First-principles data

| crystal | symmetry | case | experimental value | theory | result |
|---|---|---|---|---|---|
| Mg2La | Fd-3m | - | - | optB88-vdW | mean density of states in a window of roughly ±0.2 eV centred on E$_F$ 0.897 states/eV per atom |
| Si2N2O | Cmc21 | at 8 GPa | Si2N2O (Cmc21) at ambient pressure: volume 11.76 Å³/atom (diffraction) | LDA | volume 10.9 Å³/atom |